Simulation summary

When Zn11Ce (I41/amd) is measured, the volume is 16.24 Å³/atom (293 K, diffraction). DFT (r2SCAN) predicts that Zn$_{11}$Ce (space group I4$_{1}$/amd) has a volume of 15.6 Å³/atom.